Simulation summary

DFT-PBEsol predicts that CsVBr3 in P63/mmc has a length of lattice vector a of 7.460 angstrom, a c-axis length of 6.396 angstrom, a theoretical density of 4.563 g/cm³, an average nearest-neighbor distance ⟨dNN⟩ of 2.831 angstrom, a shortest center-to-vertex distance in the V coordination polyhedron of 2.606 angstrom and a maximum first-shell V–neighbour separation r_max of 2.606 angstrom. In the lab, CsVBr3 (P63/mmc) shows a = 7.56, c = 6.32 Å (CsNiCl3 type).

PBEsol+D3(BJ) predicts that ordered Cd0.5Zn0.5S in #115 has a mean atomic volume of 21.1 Å³ per atom.

GFN1-xTB (tight binding) gives Ga4P2AsSb in #38 (with the lattice vectors of In4P2AsSb) a bulk modulus B of 27 GPa.

PET-OMat-S (machine-learned potential) predicts that Fe5Co3Ni2 in P4/mmm has an E_form of 0.00 eV per atom.

PET-OMat-S+D3(BJ) (machine-learned potential) predicts that BiSbSe3 in R3m has an elastic constant C44 of 22.00 GPa.

DFT-PBEsol predicts that zincblende GaN has a mean atomic volume of 11.4 Å³ per atom. In experiments on GaN (P63mc), the volume is 11.52 Å³/atom (diffraction).

DFT-PBEsol predicts that AlScB2N4 in #160 (with the lattice vectors of GaAlB2N4) has an average nearest-neighbor distance ⟨dNN⟩ of 1.645 angstrom and an average of the 4 shortest interatomic distances from the Sc site of 1.947 angstrom.

MACE-MPA-0 (machine-learned potential) predicts that Ag has a bulk modulus B of 82 GPa. Experimentally, it has a bulk modulus of 101 GPa.

HSE06@PBE gives AlGaInN3 in #156 (under uniaxial strain of +1.2% in the [0001] direction) a theoretical minimum vertical band gap of 1.843 eV.

LAK gives HfMgSi2O7 in #5 (remark: doubtful: it includes the strain energy of another functional's geometry) an E_form of -3.34 eV per atom.

DFT-PBEsol gives PbSnOCl2 in Pmmn a theoretical density of 6.121 g/cm³, an average nearest-neighbor distance ⟨dNN⟩ of 2.485 angstrom, a length of lattice vector a of 8.945 angstrom, a b-axis length of 8.958 angstrom, a c-axis length of 5.591 angstrom and an average of the 4 shortest interatomic distances from the Cl site of 3.047 angstrom.

MACE-MPA-0 (machine-learned potential) predicts that HfZr2TaO8 in C222 has a Hill shear modulus of 28.04 GPa, a Hill-averaged Young's modulus of 79.22 GPa, a Poisson's ratio (Voigt–Reuss–Hill average) of 0.412, a polycrystalline longitudinal sound velocity of 5.351 km/s, a transverse acoustic velocity vT in polycrystalline form of 2.066 km/s and a Debye temperature derived from elastic moduli of 288.6 K.

EAM (force field) gives PbMg in #51 (remark: doubtful: it relaxed to a cell whose proportions differ from the given one's by over 8%) a lowest optical phonon frequency at Γ (imaginary shown as negative) of 39.35 cm-1.

LDA+U predicts that CdCl2-type NiCl2 in #166 has a hole effective mass mh* harmonically averaged over directions of 1.282 m_e and a maximum spin magnetic moment on a single atom of 1.640 Bohr magnetons. Experimentally, it has an ordered moment of 2.11 μB (CdCl2 type, for Ni).

PBE+D3(BJ) gives Mo3HfS8 in #187 an E_form of -1.07 eV per atom.

DFT-PBEsol gives cubic TiSnO3 in #221 (remark: doubtful) an effective mass of electrons of 0.63 m_e.

SevenNet-l3i5 (machine-learned potential) gives GaAlCu2O4 in #164 a bulk modulus B of 164 GPa.

DFT-r2SCAN predicts that Ru3NbTi2 in #123 has a mean atomic volume of 14.9 Å³ per atom.

DFT-PBE gives cubic perovskite TaKO3 an effective mass of electrons of 0.41 m_e. Measurements on it find an electron mass of 0.5 m_e (density-of-states, degenerate n-type, Schottky barrier tunnelling).

MACE-MPA-0 (machine-learned potential) predicts that Sn2PbSrO6 in #123 (remark: without LO-TO splitting) has a highest-frequency Γ mode without LO–TO splitting of 705 cm-1.

DFT (LDA) predicts that ordered Si0.5Sn0.5 in #119 has a mean density of states in a window of roughly ±0.2 eV centred on EF of 0.396 states/eV per atom and an average Fermi velocity of 12.74 10⁵ m/s.

PBE+D3(BJ) gives TaTe2 in #166 (uniaxially strained by +3% along [11-20], zero transverse strain) a lowest optical phonon frequency at Γ (imaginary shown as negative) of 109.5 cm-1.

DFT-PBE predicts that ZrBaS3 in #194 has an E_form of -1.77 eV per atom.

PET-OMat-S (machine-learned potential) predicts that Sn2LaKO6 in #123 ((110) in-plane biaxial strain of +2%) has a mean atomic volume of 14.3 Å³ per atom.

DFT-r2SCAN gives HfAl2SrO6 in #121 a theoretical density of 6.855 g/cm³, an average nearest-neighbor distance ⟨dNN⟩ of 1.975 angstrom, a length of lattice vector a of 5.196 angstrom, a c-axis length of 7.468 angstrom and an average of the 12 shortest interatomic distances from the Sr site of 2.647 angstrom.

PBE+U predicts that FeInZn3O6 in #8 has a net magnetic moment μ of 0.00 μ_B/atom.

DFT-PBE gives ZrTiSi2 in Pmmm (at 12 GPa) a mean density of states in a window of roughly ±0.2 eV centred on EF of 0.481 states/eV per atom and an average Fermi velocity of 5.194 10⁵ m/s.

SevenNet-l3i5 (machine-learned potential) predicts that Mg3Au in P63/mmc (+1.6% biaxial strain in the (0001) plane) has a mean atomic volume of 20.9 Å³ per atom. Experiment gives unstrained Mg3Au (P63/mmc) a volume of 19.72 Å³/atom (diffraction).

PBE+U predicts that Mn2CrAsO7 in #8 has a mean atomic volume of 12.7 Å³ per atom.

r²SCAN+rVV10 gives hexagonal Sb2Te ((0001) in-plane biaxial strain of -1%) (remark: doubtful) a mean density of states in a window of roughly ±0.2 eV centred on EF of 0.103 states/eV per atom.

MACE-MPA-0+D3(BJ) (machine-learned potential) gives α-BeI2 in #72 (remark: without LO-TO splitting) a highest-frequency Γ mode without LO–TO splitting of 518 cm-1.

vdW-DF-cx gives Cu6PtPd in #225 an E_form of -0.11 eV per atom.